W5Sb4 (space group I4/m) / PBEsol / volume 20.5 Å³ per atom
K4Li2AlGaP4 (space group I222), +1.5% biaxial strain in the (001) plane / LDA / mean electron mass 0.61 electron masses
Cu2InLuTe4 (space group P2/m) / PBEsol+SOC / computed band gap 0.00 eV
hcp Al / HSE06 / volume 16.4 Å³ per atom [lab value: Al (Fm-3m): volume = 16.41 Å³/atom (diffraction)]
Pd9Fe2Mg (space group I4/mmm), I4/mmm order with 56% unlike pairs / N12 / net moment 0.67 μB per atom
ZrTiVN3 (space group P3m1), +1.6% biaxial strain in the (0001) plane / PBEsol / volume 10.0 Å³ per atom
NbCrBa2O6 (space group Fm-3m), +1.6% uniaxial strain along [111], other dimensions held / PBEsol (remark: not the ground state; doubtful) / hole mass (harmonic mean over directions) 2.808 m_e
TiAl3-type Pt3V, +2.4% biaxial strain in the (001) plane, other dimensions held / r2SCAN / density of states within about 0.2 eV of the Fermi level 0.837 states/eV per atom / mean Fermi velocity 3.621 10⁵ m/s / spin polarisation near the Fermi level 49.77 % / largest spin moment on one atom 1.449 μB / energy relative to the unstrained cell 27.90 meV/atom / mean in-plane stress, positive in tension 11.80 GPa [lab value: unstrained Pt3V (phase not stated): ordered moment = 1 μB (for V, 1.7 K, atomically ordered)]
GeSn3S6Te2 (space group P3m1) / LDA (remark: doubtful: it includes the strain energy of another functional's geometry) / energy of formation -0.40 eV per atom
Pb3BeS4 (space group P-43m) / r2SCAN (remark: doubtful: the cell is unstable against strain in DFT) / elastic constant C11 55.10 GPa / elastic constant C12 44.37 GPa / elastic constant C44 -45.52 GPa
Al2B3N3As2 (space group R3m) / r2SCAN+rVV10 / volume 11.0 Å³ per atom
MoY2Ca3O9 (space group P-3m1) / r2SCAN / hole mass (harmonic mean over directions) 1.492 m_e